- trigonal zirconium telluride ZrTe2 (P-3m1, No. 164): PET-OMAD-S (machine-learned potential) (remark: doubtful: it includes the strain energy of another functional's geometry) ΔEf -0.89 eV atom⁻¹; vs experimental value: formation enthalpy = -294.1 kJ/mol (powder, 298.15 K, fluorine combustion calorimetry)
- tetragonal Ge1 S4 Sc2 (I-4m2, No. 119): PBE (remark: doubtful: it includes the strain energy of another functional's geometry) ΔEf -1.33 eV atom⁻¹